Calculated properties

Crystal & Space group & Theory & Result & expt. \\
\hline
Hf3SnO8 & P2 & HSE06 & calculated least direct gap 5.63 eV & - \\
Ta$_2$MgSr$_3$O$_9$ & P$\bar{3}$m1 & HSE06 & calculated least direct gap 5.13 eV & - \\
ordered GeTe$_{0.75}$S$_{0.25}$ & Pmn2$_1$ & HSE06 & calculated least direct gap 0.85 eV & - \\
Ba$_3$Li$_4$As$_4$ & Immm & r2SCAN+rVV10 & calculated least direct gap 0.29 eV & - \\
CaAs$_2$P & P$\bar{1}$ & HSE06 & calculated least direct gap 0.19 eV; calculated band gap with spin-orbit coupling 0.19 eV & - \\
In$_2$Ba$_2$O$_5$ & Ima2 & r2SCANh & calculated least direct gap 2.13 eV; density 6.38 g/cm³; energy above competing phases 0 meV/atom & optical gap = 2.94 eV (at an unstated temperature, by diffuse reflectance spectroscopy, on a polycrystal) \\
ordered BeTe$_{0.6}$Se$_{0.4}$ & I$\bar{4}$m2 & HSE06 & calculated least direct gap 2.72 eV & - \\
Ga$_3$ZnON$_3$ & P1 & HSE06 & calculated least direct gap 2.61 eV; density 5.98 g/cm³; energy above competing phases 33 meV/atom & - \\
CdAg$_2$SiTeSe$_3$ & Cm & HSE06 & calculated least direct gap 1.24 eV & - \\
Sn$_3$Na$_2$O$_7$ & Pnma & HSE06 & calculated least direct gap 3.67 eV & - \\
Sn$_2$Ga$_2$S$_5$ & Pna2$_1$ & HSE06 & calculated least direct gap 2.40 eV; calculated band gap with spin-orbit coupling 2.27 eV & Sn2Ga2S5 (orthorhombic): band gap = 2.02 eV \\
HgLiI$_3$ & Cmc2$_1$ & HSE06 & calculated least direct gap 2.71 eV; calculated band gap with spin-orbit coupling 2.37 eV & - \\
HfTe$_3$O$_8$ & Ia$\bar{3}$ & HSE06 & calculated least direct gap 5.32 eV; density 6.11 g/cm³; energy above competing phases -25 meV/atom & - \\
monoclinic Cu$_2$SiS$_3$ & - & r2SCAN & calculated least direct gap 1.62 eV & band gap = 2.56 eV (powder) \\
PdS$_2$ & C2/c & HSE06 & calculated least direct gap 1.40 eV & - \\
AlSiCN & P3m1 & HSE06 & calculated least direct gap 5.39 eV & - \\
BeCdSe$_2$ & Pna2$_1$ & HSE06 & calculated least direct gap 2.82 eV; calculated band gap with spin-orbit coupling 2.69 eV & - \\
K2GeSi6O15 & P-1 & r2SCAN & calculated least direct gap 5.59 eV & - \\
GaMg$_2$AgSe$_4$ & I$\bar{4}$2m & r2SCAN+rVV10 & calculated least direct gap 1.99 eV & - \\
Sr$_6$CdHfB$_6$O$_{18}$ & R$\bar{3}$ & HSE06 & calculated least direct gap 6.09 eV; calculated band gap with spin-orbit coupling 6.01 eV & - \\
In$_2$Ba$_3$O$_6$ & I4/mmm & r2SCAN & calculated least direct gap 1.96 eV & - \\
ordered MgTe$_{0.5}$Se$_{0.5}$ & R3m & HSE06 & calculated least direct gap 2.61 eV; density 3.54 g/cm³; energy above competing phases 29 meV/atom & - \\
stannite-type SnZnAg$_2$S$_4$ & - & HSEsol & calculated least direct gap 1.30 eV; calculated band gap with spin-orbit coupling 1.29 eV; density 4.91 g/cm³; energy above competing phases 19 meV/atom & SnZnAg2S4 (pirquitasite, I-4): density = 4.822 g/cm³ (calculated from X-ray cell, X-ray diffraction) \\
spiroffite (Mn$_2$Te$_3$O$_8$) & - & r2SCAN+U & calculated least direct gap 2.90 eV & - \\